Calculated properties

With GAM, we obtain for PbTe (P6₃/mmc) (+1.6% strain along [112̄0], no Poisson relaxation) a theoretical smallest direct gap of 0.397 eV. Measurements on unstrained PbTe (rocksalt, Fm-3m) find a smallest direct gap of 0.32 eV (300 K, direct). With hybrid DFT (HSE06), we obtain for Ga₄B₃P₇ (R3m) a theoretical smallest direct gap of 1.842 eV and a hole mass (harmonic mean over directions) of 0.259 m_e. With hybrid DFT (HSE06), we obtain for Au₂BaO₄ (I4₁/a) (ε_[001] = -1.2%, uniaxial) a theoretical smallest direct gap of 3.198 eV. With hybrid DFT (HSE06), we obtain for AgNa₃I₃Br (Pm3̄m) a theoretical smallest direct gap of 3.076 eV, a hole mass (harmonic mean over directions) of 0.473 m_e, a shear modulus (Hill average) of 9.88 GPa, a Young's modulus (Hill average) of 25.59 GPa, an elastic constant C11 of 37.31 GPa and an elastic constant C12 of 12.59 GPa. Calculations on Al₃B₂As₅ (R3m) ((101̄0) in-plane biaxial strain of -2.4%) with r²SCANh yield a theoretical smallest direct gap of 1.094 eV, an energy relative to the unstrained cell of 15.12 meV/atom and a mean in-plane stress, positive in tension of -5.441 GPa. Calculations on WSiO₄ (I4₁md) (using the RuWO₄ cell parameters) with hybrid DFT (HSE06) (remark: doubtful) yield a theoretical smallest direct gap of 0.849 eV. Calculations on BiSnF₅ (C2/c) with hybrid DFT (HSE06) yield a theoretical smallest direct gap of 4.017 eV. Calculations on ordered Hg₀.₁₂₅Zn₀.₈₇₅Se (P3m1) (using the HgZn₇S₈ cell parameters) with hybrid DFT (HSE06) yield a theoretical smallest direct gap of 1.793 eV. Calculations on ordered In₀.₈Al₀.₂Sb (I4̄m2) with DFT (r2SCAN) yield a theoretical smallest direct gap of 0.367 eV. Calculations on PbSrTe₂ (R3̄m) with DFT (r2SCAN) yield a theoretical smallest direct gap of 1.966 eV. Calculations on TlO₃Cl (R3m) with B3PW91 yield a theoretical smallest direct gap of 6.083 eV. Calculations on AlCd₂AgSe₄ (I4̄2m) with OFR2 yield a theoretical smallest direct gap of 0.981 eV. With DD-PBE0, we obtain for ordered Ga₀.₇₅Al₀.₂₅N (Amm2) a theoretical smallest direct gap of 3.643 eV. Experiment gives Ga0.75Al0.25N (alloy, P63mc) a band gap of 3.95 eV (film, 106 nm, 300 K, spectroscopic ellipsometry). With PBEsol+D3(BJ)-ATM, we obtain for Ga₂MgS₄ (P4̄2m) a theoretical smallest direct gap of 2.194 eV. Calculations on RhAlF₆ (R3̄) with hybrid DFT (HSE06) yield a theoretical smallest direct gap of 4.303 eV, a hole mass (harmonic mean over directions) of 4.503 m_e, a shear modulus (Hill average) of 49.60 GPa, a Young's modulus (Hill average) of 109.1 GPa, an elastic constant C11 of 98.63 GPa and an elastic constant C12 of -17.29 GPa. Calculations on Zn₃STe₂ (P3m1) with HSE12s+SOC yield a theoretical smallest direct gap of 1.131 eV. Calculations on PbSnTl₂Br₆ (R3) with hybrid DFT (HSE06) yield a theoretical smallest direct gap of 2.732 eV. Calculations on ordered Cd₀.₇₅Zn₀.₂₅Se₀.₅Te₀.₅ (Amm2) with hybrid DFT (HSE06) yield a theoretical smallest direct gap of 1.353 eV. Calculations on CGe₂Si₇ (R3m) with GFN1-xTB (tight binding) (remark: doubtful: the gap is so narrow that the bands may be crossed or inverted) yield a theoretical smallest direct gap of 0.630 eV. Calculations on TiS₂ (R3̄m) with HSE06+D3(BJ) yield a theoretical smallest direct gap of 1.140 eV. Calculations on B-Ta₂O₅ (at a pressure of 6 GPa) with HISS yield a theoretical smallest direct gap of 5.814 eV. In the lab, Ta2O5 (Amm2) at ambient pressure shows a band gap of 4.0 eV (powder, diffuse reflectance). Calculations on RbH (R3m) with TPSS yield a theoretical smallest direct gap of 3.460 eV. Experimentally, RbH (Fm-3m) has a band gap of 4.91 eV (powder, optical transmission). Calculations on Hf₃S₃SeTe₂ (P31m) ([112̄0], [0001] shear strain component = +3.38%) with HSE06+D3(BJ) yield a theoretical smallest direct gap of 1.554 eV, an energy relative to the unstrained cell of 1.318 meV/atom and a shear stress of 0.492 GPa. With B3LYP, we obtain for Ag2HgSiSTe3 (Cm) a theoretical smallest direct gap of 1.293 eV.